DFT results

formula & space group & system & method & remark & result & measured \\
\hline
AuTlAsCl & P3m1 & pressurized to 1 GPa & rev-vdW-DF2 & - & density of states within about 0.2 eV of the Fermi energy 0.606 states/eV per atom & - \\
intermetallic Li$_4$Au$_2$GaPb & R3m & - & PW91 & - & density of states within about 0.2 eV of the Fermi energy 0.291 states/eV per atom & - \\
gallium indium antimonide (GaInSb$_2$) & P3m1 & - & DFT (PBEsol) & - & elastic stiffness c44 19.60 GPa; ν (Hill average) 0.278; calculated Vickers hardness (empirical relation) 3.610 GPa; polycrystalline longitudinal elastic wave velocity v$_l$ 3.716 km s⁻¹; isotropic aggregate V$_S$ 2.061 km s⁻¹; elastic Debye temperature θ$_D$ 216.2 K & - \\
BaLaCuBO$_5$ & P4bm & shear strain of +4.5% between the [001] and [100] directions & r2SCAN meta-GGA & - & avg. NN distance r$_{NN}$ 1.850 Å; shortest O nearest-neighbour distance 1.381 Å; maximum distance from O to its first-shell neighbors 1.985 Å & - \\
Ti$_4$Al$_2$CN & P-3m1 & - & DFT (PBEsol) & - & unit-cell edge length a 3.005 Å; lattice parameter c 13.56 Å; D$_{calc}$ 4.250 g/cm^3; avg. NN distance r$_{NN}$ 2.264 Å & Ti2AlC0.5N0.5 (alloy, 211 MAX phase, P63/mmc): density 4.2 g/cm³ \\
CdMnGeO$_4$ & Imma & (001) biaxial strain, ε = +1.2% & DFT (PBEsol) & - & maximum distance from O to its first-shell neighbors 2.279 Å; strain perpendicular to the (001) plane -1.287 % & - \\
gadolinium manganese carbide (Gd$_5$Mn$_2$C$_6$) & R-3m & - & PBE+U & - & volume 15.4 Å^3/atom & - \\
mercury zinc selenide (HgZn$_2$Se$_3$) & Immm & - & DFT (PBE) & - & density of states within about 0.2 eV of the Fermi energy 0.373 states/eV per atom & - \\
magnesium cadmium zinc sulfide (Mg$_3$Cd$_2$Zn$_3$S$_8$) & Cmm2 & - & GLLB-SC & - & electron effective mass 0.24 m_e & - \\
TiSiC$_2$ & P6$_3$mc & - & DFT (PBEsol) & - & formation energy per atom -0.10 eV atom⁻¹ & - \\
lead tin sulfide (Pb$_6$SnS$_7$) & R-3 & ε_[11-20] = -2%, uniaxial & DFT (PBE) & - & elastic strain energy 2.143 meV/atom; σ (uniaxial, tension positive) -1.239 GPa & - \\
In$_2$NAs & R3m & - & r2SCAN meta-GGA & - & volume 21.5 Å^3/atom & - \\
HfTe2 & P-3m1 & +3.6% biaxial strain in the (0001) plane & PBE+D3(BJ) & - & strain perpendicular to the (0001) plane -1.679 % & - \\
Sr2TiMnTe6 & P-3m1 & - & DFT (PBE) & - & net magnetization 0.33 μ_B/atom & - \\
La$_2$CH$_2$ & I-4m2 & pressurized to 2 GPa & DFT (PBEsol) & - & volume 23.6 Å^3/atom & - \\
magnesium zinc scandium oxide (MgZnSc$_4$O$_8$) & F-43m & - & PW91 & - & volume 12.2 Å^3/atom & - \\
La2Ru6SiGe3 & P-6m2 & -3.6% biaxial strain in the (0001) plane & r2SCAN meta-GGA & - & density of states within about 0.4 eV of the Fermi energy 0.864 states/eV per atom & - \\
Sb & P4/mmm & - & SCAN & - & volume 29.1 Å^3/atom & Sb (R-3m): volume 30.14 Å³/atom (diffraction) \\
mercury zinc sulfide (HgZnS$_2$) & R3m & pressurized to 2 GPa & DFT (PBE) & - & calculated min. direct gap 0.411 eV & - \\
BiSb$_5$Te$_6$ & P3m1 & - & PBE+D3(BJ) & - & formation energy per atom -0.11 eV atom⁻¹ & - \\
Cd2ZnSeTe2 & Imm2 & +2% biaxial strain in the (100) plane & DFT-LDA & - & calculated min. direct gap 0.288 eV & - \\
cotunnite (PbCl$_2$) & - & [100] axis strained by +1.6%, remaining dimensions unchanged & DFT (PBEsol) & - & elastic strain energy 0.856 meV/atom; σ (uniaxial, tension positive) 0.653 GPa & - \\
NbW3S7Se & Pm & +0.75% uniaxial strain along [010] & PBE+D3(BJ) & doubtful & density of states within about 0.4 eV of the Fermi energy 0.232 states/eV per atom & - \\
gallium aluminum nitride (GaAl$_2$N$_3$) & P6$_3$mc & shear strain of +5.4% between the [1-100] and [0001] directions & HSE06 hybrid DFT & - & calculated min. direct gap 4.228 eV & GaAl2N3 (alloy, P63mc): band gap 4.87 eV (film, optical transmittance and reflectance) \\
samarium lanthanum nickel silicide (SmLa$_3$Ni$_4$Si$_4$) & P4mm & - & DFT (PBE) & 4f levels left out & calculated k-mesh bandgap (can be wider than the actual bandgap, values under 0.1 eV given as 0) 0.00 eV & - \\
intermetallic W$_7$Mo & C2/m & [010] axis strained by +1.6%, remaining dimensions unchanged & EAM (force field) & - & elastic strain energy 6.220 meV/atom; σ (uniaxial, tension positive) 7.749 GPa & - \\
intermetallic ZrAg$_2$ & I4/mmm & - & DFT (PBE) & - & volume 19.2 Å^3/atom & - \\
calcite-type CdCO$_3$ & - & ε$_{biax}$ = +1.5% in the (10-10) plane, all other strains zero & r2SCAN meta-GGA & doubtful & hole effective mass (harmonic mean over directions) 1.715 m_e & - \\
NbSi3C2Ge2 & P3m1 & - & MACE-MPA-0 (machine-learned potential) & - & elastic stiffness c44 22.97 GPa & - \\
Al$_2$SeS & P-6m2 & - & PBE+D3(BJ) & - & calculated min. direct gap 2.339 eV & - \\
RbSnBr$_2$I & P4/mmm & - & DFT (PBE) & - & softest optical mode frequency at q = 0 (negative if unstable) -34.13 cm^-1 & - \\
HfGeSi$_2$O$_8$ & Cmm2 & - & DFT (PBEsol) & - & formation energy per atom -2.65 eV atom⁻¹ & - \\